Calculated properties

compound	space group	system	functional	remark	result	expt.
Rh2Cu	I4/mcm	-	DFT-LDA	doubtful: it includes the strain energy of another functional's geometry	formation energy 0.38 eV/atom	-
Zr2CN	P4/mmm	-1.5% biaxial strain in the (100) plane	DFT (PBE)	without LO-TO splitting	ω_max(Γ) 531 1/cm	-
HfGeO4	I41/a	-	DFT (PBEsol)	-	V/N 10.3 Å^3/atom	volume 10.34 Å³/atom (diffraction)
Ge5SnN8	I-4	-	revTPSS	doubtful	hole eff. mass (directional harmonic avg.) 1.614 mₑ	-
S6SeTeTi4	No. 6	-	PBE+D3(BJ)	-	formation energy -1.30 eV/atom	-
B2LiNaO4	No. 82	-1.2% strain applied along the [110] axis	DFT (PBEsol)	-	theoretical bandgap 6.60 eV	-
Al4Ni3	No. 12	ε_biax = +2.4% in the (100) plane, all other strains zero	DFT (PBEsol)	-	average nearest-neighbor distance 2.422 Å; minimum distance from Ni to its nearest neighbors 2.407 Å; distance from nickel to the furthest atom in its first coordination sphere 2.530 Å	-
Hf2Ag	I4/mmm	+1.5% biaxial strain in the (001) plane	DFT (PBEsol)	-	length of lattice vector a 3.225 Å; lattice constant c 11.61 Å; mass per unit volume 12.79 g/cc; average nearest-neighbor distance 2.972 Å; minimum distance from Ag to its nearest neighbors 2.972 Å; distance from silver to the furthest atom in its first coordination sphere 3.225 Å	-